{"compound": "LiPtAsS2", "space_group": "P21", "method": "r2SCAN", "density-of-states mass of the electrons [mₑ]": 1.43, "density-of-states mass of the holes [mₑ]": 3.54, "mean hole mass in r2SCAN [mₑ]": 0.96, "electrons' least distance to the next band, among the states near their edge [eV]": 0.83, "electron mass in the lightest direction [mₑ]": 0.41, "electron mass in the heaviest direction [mₑ]": 0.87}
{"compound": "Rb5AgP2", "space_group": "P6_3/mmc", "method": "r2SCAN", "energy of formation [eV/atom]": -0.35}
{"compound": "C54 TiGe2", "space_group": "Fddd", "system": "compare: mixture", "lab value": "volume = 15.97 Å³/atom (diffraction)", "method": "LDA", "volume in LDA [Å³ per atom]": 15.08, "formation energy in LDA [eV per atom]": -0.523}
{"compound": "Ca2Fe2O5", "space_group": "Cmc2_1", "method": "r2SCAN+U", "calculated band gap [eV]": 2.10}
{"compound": "LiAgGa2O4 (101)", "space_group": "Pc", "method": "r2SCAN", "surface energy [J/m2]": 1.12}
{"compound": "CuGa3As2Te2", "space_group": "P-4m2", "system": "(114) surface", "method": "r2SCAN+rVV10", "surface energy [J/m2]": 0.64}
{"compound": "GaTiF6", "space_group": "P-1", "method": "HSE06", "calculated least direct gap [eV]": 3.41, "calculated band gap with spin-orbit coupling [eV]": 3.38, "density [g/cm³]": 3.54, "energy above competing phases [meV/atom]": 2}
{"compound": "GdLu2H3O3", "space_group": "I-4m2", "method": "PBEsol, at the ground state's structure", "estimated depth of Ce³⁺'s 5d level below the conduction band [eV]": 0.73}
{"compound": "Sr5H2Si2O8", "space_group": "P21/c", "system": "(10-3) surface", "method": "r2SCAN", "remark": "perhaps lowered by a distortion", "surface energy [J/m2]": 0.88}
{"compound": "Be13Al2Si13P28 (100)", "space_group": "P1", "method": "r2SCAN", "remark": "may be polar", "surface energy [J/m2]": 1.35}
{"compound": "TaGe2", "space_group": "P6222", "method": "r2SCAN", "bulk modulus [GPa]": 163}
{"compound": "Li4CaSi2S2", "space_group": "P-3m1", "system": "neutral S monovacancy", "method": "r2SCAN", "change of the net moment by a vacancy [μB]": 0.00}